DFT results

| crystal | space group | functional | remark | result | lab value |
|---|---|---|---|---|---|
| trigonal HfTaNb | P3m1, no. 156 | PET-OMAD-S (machine-learned potential) | - | elastic stiffness coefficient c44 36.53 GPa; Voigt-Reuss-Hill Poisson ratio ν_VRH 0.395; aggregate compressional wave velocity VP 3.599 km s⁻¹; polycrystalline transverse sound velocity 1.498 km s⁻¹; Debye characteristic temperature from elastic data 190.0 K | HfTaNb (alloy, Im-3m): Debye temperature = 189 K (calorimetric, relaxation calorimetry) |
| Ba2AgO4 | I4/mmm | SevenNet-l3i5 (machine-learned potential) | - | elastic stiffness coefficient c44 30.12 GPa; Voigt-Reuss-Hill Poisson ratio ν_VRH 0.295; aggregate compressional wave velocity VP 4.455 km s⁻¹; polycrystalline transverse sound velocity 2.400 km s⁻¹; Debye characteristic temperature from elastic data 309.9 K | - |
| tetragonal Co₃NiCu₃ | I4mm, no. 107 | PET-OMat-S (machine-learned potential) | - | elastic stiffness coefficient c44 105.8 GPa; Voigt-Reuss-Hill Poisson ratio ν_VRH 0.314; aggregate compressional wave velocity VP 5.408 km s⁻¹; polycrystalline transverse sound velocity 2.818 km s⁻¹; Debye characteristic temperature from elastic data 418.9 K | - |
| tetragonal V₃Ag₂ | I4/mmm, no. 139 | MACE-MPA-0 (machine-learned potential) | doubtful: it relaxed to a cell whose proportions differ from the given one's by over 8% | elastic stiffness coefficient c44 47.14 GPa; Voigt-Reuss-Hill Poisson ratio ν_VRH 0.376; aggregate compressional wave velocity VP 4.312 km s⁻¹; polycrystalline transverse sound velocity 1.925 km s⁻¹; Debye characteristic temperature from elastic data 260.0 K | - |
| tetragonal NbAl₂W₁₂ | I4/m, no. 87 | SevenNet-l3i5 (machine-learned potential) | - | elastic stiffness coefficient c44 89.57 GPa; ω_max(Γ) of the simulation cell 318.0 1/cm; AlW₄–NbW₄ mixing energy (I4/m endmembers as reference) -6.954 meV atom⁻¹; Voigt-Reuss-Hill Poisson ratio ν_VRH 0.371; aggregate compressional wave velocity VP 4.847 km s⁻¹; polycrystalline transverse sound velocity 2.198 km s⁻¹ | - |
| rhombohedral ordered In₀.₂Ga₀.₈P₀.₂As₀.₈ | R3m, no. 160 | PET-OMat-S+D3(BJ) (machine-learned potential) | - | elastic stiffness coefficient c44 30.43 GPa; Voigt-Reuss-Hill Poisson ratio ν_VRH 0.273; Vickers hardness HV from an empirical formula 5.281 GPa; aggregate compressional wave velocity VP 4.673 km s⁻¹; polycrystalline transverse sound velocity 2.612 km s⁻¹; Debye characteristic temperature from elastic data 302.4 K | - |
| rhombohedral IrRh₂Pt | R-3m, no. 166 | PET-OMat-S (machine-learned potential) | - | elastic stiffness coefficient c44 107.7 GPa; Voigt-Reuss-Hill Poisson ratio ν_VRH 0.289; aggregate compressional wave velocity VP 5.062 km s⁻¹; polycrystalline transverse sound velocity 2.757 km s⁻¹; Debye characteristic temperature from elastic data 375.1 K | - |
| rhombohedral TlAsTe₂ | R-3m, no. 166 | SevenNet-l3i5 (machine-learned potential) | - | elastic stiffness coefficient c44 19.10 GPa; Voigt-Reuss-Hill Poisson ratio ν_VRH 0.314; aggregate compressional wave velocity VP 2.561 km s⁻¹; polycrystalline transverse sound velocity 1.334 km s⁻¹; Debye characteristic temperature from elastic data 140.5 K | - |